At the PET-MAD-S 1.6 (machine-learned potential) level, AuGa2 (Fm-3m) shows a G_VRH of 18.90 GPa, a VRH Young's modulus of 52.91 GPa, an elastic stiffness c11 of 102.2 GPa, an elastic stiffness c12 of 80.70 GPa, an elastic stiffness c44 of 27.59 GPa and a Poisson's ratio (Voigt–Reuss–Hill average) of 0.400.

Measurements on LiF (Fm-3m) find a shear modulus of 51.5 GPa (isotropic-solid value), a Young's modulus of 116 GPa (cubic, polycrystal, 293 K), a C11 of 108.6 GPa (300 K, ultrasonic pulse-echo), a C12 of 42 GPa (cubic, single crystal, 298 K) and a C44 of 62.8 GPa (single crystal, 300 K). At the SCAN level, LiF (No. 225) shows a G_VRH of 58.61 GPa, a VRH Young's modulus of 141.4 GPa, an elastic stiffness c11 of 147.4 GPa, an elastic stiffness c12 of 46.76 GPa and an elastic stiffness c44 of 64.87 GPa.

According to GGA-PBEsol, PbAl2Te4 (I422) has a G_VRH of 16.17 GPa, a VRH Young's modulus of 41.60 GPa, an elastic stiffness c11 of 41.77 GPa, an elastic stiffness c12 of 27.56 GPa and an elastic stiffness c13 of 19.56 GPa.

At the Stillinger-Weber (force field) level, Zn₄SSe₂Te (No. 25) shows a G_VRH of 32.60 GPa and a VRH Young's modulus of 86.18 GPa.

At the PET-MAD-S 1.6+D3(BJ) (machine-learned potential) level, BaCd2CSe (P3m1) shows a G_VRH of 32.78 GPa, a VRH Young's modulus of 82.88 GPa, an elastic stiffness c11 of 95.61 GPa, an elastic stiffness c12 of 32.48 GPa, an elastic stiffness c13 of 41.84 GPa and an elastic stiffness c33 of 106.0 GPa.

At the MACE-MPA-0 (machine-learned potential) level, Fe₃Co₅ (No. 25) shows a G_VRH of 79.44 GPa, a VRH Young's modulus of 210.7 GPa, a Poisson's ratio (Voigt–Reuss–Hill average) of 0.326, a polycrystalline longitudinal sound velocity of 6.077 km/s, a transverse sound velocity vt of the polycrystalline aggregate of 3.088 km/s and a θD from the mean sound velocity of 456.3 K.

When HgSe (F-43m) is measured, the shear modulus is 14.8 GPa (isotropic average of measured elastic constants), the C11 is 62.2 GPa (ultrasonic wave velocities), the C12 is 44 GPa (cubic), the C44 is 22.01 GPa (300 K, 10 MHz ultrasonic pulse-echo) and the melting point is 1070 K (sphalerite). According to r²SCAN, zinc-blende HgSe has a G_VRH of 13.72 GPa, a VRH Young's modulus of 37.70 GPa, an elastic stiffness c11 of 59.38 GPa, an elastic stiffness c12 of 45.16 GPa, an elastic stiffness c44 of 21.26 GPa and a Tm of 903.0 K.

Experiment gives BaMoO3 (Pm-3m) a shear modulus of 94 GPa (cubic perovskite). At the PET-OMat-S (machine-learned potential) level, cubic BaMoO₃ shows a G_VRH of 57.58 GPa, a VRH Young's modulus of 153.1 GPa, an elastic stiffness c11 of 205.7 GPa, an elastic stiffness c12 of 121.6 GPa, an elastic stiffness c44 of 71.09 GPa and a Poisson's ratio (Voigt–Reuss–Hill average) of 0.330.

At the PET-OMat-S (machine-learned potential) level, Pb₂SnS₃ (No. 164) shows a G_VRH of 26.56 GPa, a VRH Young's modulus of 68.46 GPa, an elastic stiffness c11 of 88.18 GPa, an elastic stiffness c12 of 30.70 GPa, an elastic stiffness c13 of 43.47 GPa and an elastic stiffness c33 of 74.35 GPa.

At the PET-OMat-S (machine-learned potential) level, MoTiSi₂ (No. 166) shows a G_VRH of 34.56 GPa, a VRH Young's modulus of 95.17 GPa, an elastic stiffness c11 of 181.8 GPa, an elastic stiffness c12 of 86.80 GPa, an elastic stiffness c13 of 114.2 GPa and an elastic stiffness c33 of 167.9 GPa.

According to GGA-PBE, Pb2TiSnO6 (P4/mmm) has a G_VRH of 83.23 GPa, a VRH Young's modulus of 212.5 GPa, an elastic stiffness c11 of 274.8 GPa, an elastic stiffness c12 of 102.3 GPa and an elastic stiffness c13 of 103.7 GPa.

Experiment gives ZrSiO4 (zircon, I41/amd) a shear modulus of 109 GPa (single crystal, 298 K, isotropic average, nonmetamict) and a Young's modulus of 195 GPa (298 K). At the GGA-PBEsol level, ZrSiO4 (F-43m) shows a G_VRH of 20.33 GPa, a VRH Young's modulus of 57.39 GPa, an elastic stiffness c11 of 125.5 GPa, an elastic stiffness c12 of 98.85 GPa and an elastic stiffness c44 of 27.00 GPa.

According to MACE-MPA-0 (machine-learned potential), Li₃Cu₅O₄ (No. 5) has a G_VRH of 14.98 GPa, a VRH Young's modulus of 42.31 GPa, a Poisson's ratio (Voigt–Reuss–Hill average) of 0.412, a polycrystalline longitudinal sound velocity of 4.832 km/s, a transverse sound velocity vt of the polycrystalline aggregate of 1.865 km/s and a θD from the mean sound velocity of 268.2 K.

Experiment gives CdTe (F-43m) a shear modulus of 13.9 GPa (polycrystal). Experiment gives CdTe (zincblende, F-43m) a Young's modulus of 37 GPa. At the GGA-PBE level, wurtzite CdTe shows a G_VRH of 12.92 GPa, a VRH Young's modulus of 34.49 GPa, an elastic stiffness c11 of 53.05 GPa, an elastic stiffness c12 of 28.18 GPa and an elastic stiffness c13 of 22.35 GPa.

According to GGA-PBEsol, Ba₂AlNbO₆ (No. 123) (with the lattice vectors of Ba₂FeNbO₆) has a G_VRH of 99.31 GPa, a VRH Young's modulus of 242.6 GPa, an elastic stiffness c11 of 309.7 GPa, an elastic stiffness c12 of 100.0 GPa and an elastic stiffness c13 of 91.99 GPa.

According to SevenNet-0 (machine-learned potential), Ca₂WTeO₈ (No. 82) has a G_VRH of 20.67 GPa, a VRH Young's modulus of 56.38 GPa, an elastic stiffness c11 of 123.0 GPa, an elastic stiffness c12 of 61.10 GPa, an elastic stiffness c13 of 39.47 GPa and an elastic stiffness c33 of 102.5 GPa.

At the MACE-MPA-0 (machine-learned potential) level, zinc-blende Si₀.₅Ge₀.₅ shows a G_VRH of 42.90 GPa, a VRH Young's modulus of 108.1 GPa, a ΔE relative to P-6m2 of 15.15 meV atom⁻¹, a Poisson's ratio (Voigt–Reuss–Hill average) of 0.260, a hardness (Vickers, empirical estimate) of 6.478 GPa and a polycrystalline longitudinal sound velocity of 5.862 km/s.

At the PET-OMat-S (machine-learned potential) level, Ti₄NiP (No. 124) shows a G_VRH of 54.98 GPa, a VRH Young's modulus of 146.1 GPa, an elastic stiffness c11 of 214.3 GPa, an elastic stiffness c12 of 138.1 GPa, an elastic stiffness c13 of 84.61 GPa and an elastic stiffness c33 of 238.9 GPa.

At the MACE-MPA-0 (machine-learned potential) level, PtCoPd (No. 107) shows a G_VRH of 87.86 GPa, a VRH Young's modulus of 231.1 GPa, an elastic stiffness c11 of 354.1 GPa, an elastic stiffness c12 of 107.0 GPa, an elastic stiffness c13 of 167.8 GPa and an elastic stiffness c33 of 284.7 GPa.

At the MACE-MPA-0 (machine-learned potential) level, SnGe2N4 (Pm) shows a G_VRH of 47.49 GPa and a VRH Young's modulus of 125.2 GPa.

According to PET-OMat-S (machine-learned potential), Cs2AgAsBr6 (Fm-3m) has a G_VRH of 8.50 GPa, a VRH Young's modulus of 22.77 GPa, an elastic stiffness c11 of 32.98 GPa, an elastic stiffness c12 of 18.89 GPa, an elastic stiffness c44 of 9.64 GPa and a Poisson's ratio (Voigt–Reuss–Hill average) of 0.339.

At the GGA-PBEsol level, MgCdZn₈O₁₀ (No. 156) shows a G_VRH of 37.10 GPa, a VRH Young's modulus of 102.1 GPa, an elastic stiffness c11 of 189.8 GPa, an elastic stiffness c12 of 114.6 GPa and an elastic stiffness c13 of 104.9 GPa.

According to PET-OMat-S (machine-learned potential), TaNbMo2 (Imm2) has a G_VRH of 71.50 GPa, a VRH Young's modulus of 193.3 GPa, a Poisson's ratio (Voigt–Reuss–Hill average) of 0.352, a polycrystalline longitudinal sound velocity of 5.235 km/s, a transverse sound velocity vt of the polycrystalline aggregate of 2.501 km/s and a θD from the mean sound velocity of 326.2 K.

According to MACE-MPA-0 (machine-learned potential), Cd₂Mg₂S₃Te (No. 156) has a G_VRH of 14.37 GPa, a VRH Young's modulus of 38.97 GPa, an elastic stiffness c11 of 62.04 GPa, an elastic stiffness c12 of 36.69 GPa, an elastic stiffness c13 of 32.10 GPa and an elastic stiffness c33 of 80.42 GPa.